DFT results

Crystal & Space group & System & Method & Remark & Result & expt. \\
\hline
SnGe & R-3m & - & GGA-PBE & - & ΔE$_f$ 0.10 eV atom⁻¹ & - \\
TiO$_2$ (anatase) & - & - & GGA-PBE & - & atomic volume 11.7 Å³/atom & volume 11.35 Å³/atom (298 K, diffraction) \\
cubic GaAs & - & - & PW91 & - & calculated band gap 0.43 eV & band gap 1.35 eV (direct) \\
MoSe$_2$ & - & two-dimensional (2D) nanosheet, 180°-twisted bilayer, Se-on-Se stacking & PBE+D3(BJ) & - & interlayer binding energy of the bilayer 0.358 J/m² & - \\
orthorhombic ordered SnS$_{0.25}$Se$_{0.5}$Te$_{0.25}$ & No. 47 & - & GGA-PBEsol & - & ΔE$_f$ -0.39 eV atom⁻¹ & - \\
trigonal ordered Hf$_{0.5}$Ti$_{0.5}$NbCN & No. 156 & 1/1 superlattice & PET-OMAD-S (machine-learned potential) & - & stiffness matrix element C44 95.47 GPa; VRH Poisson's ratio 0.285; polycrystalline longitudinal sound velocity 6.971 km/s; v$_t$ (polycrystal) 3.824 km/s; Debye temperature from elastic wave velocities 576.0 K & - \\
tetragonal ordered Mg$_{0.5}$Zn$_{0.25}$Cd$_{0.25}$Te & No. 115 & 1/1 superlattice & mBJ & - & calculated band gap 2.57 eV & - \\
Mg2SeS & P4/mmm & 3 + 3 superlattice & GGA-PBE & - & calculated band gap 2.16 eV & - \\
Cr$_2$Se$_2$Te & - & two-dimensional (2D) nanosheet & LDA & doubtful & vacuum work function 5.30 eV & - \\
trigonal ordered W$_{0.5}$Mo$_{0.5}$SeTe & No. 156 & - & PBE+rVV10L & - & harmonic mean of the directional hole effective masses 1.170 mₑ & - \\
monoclinic Co$_4$NiPtCu$_2$ & No. 10 & 2/2 superlattice & GGA-PBEsol & - & Ni–neighbour distance averaged over the 12 closest atoms 2.494 Å; Pt–neighbour distance averaged over the 12 closest atoms 2.555 Å & - \\
BiSbSe$_3$ & - & two-dimensional (2D) nanosheet, parallel-stacked bilayer, Se on top of Sb & HSE & - & calculated band gap 0.91 eV & - \\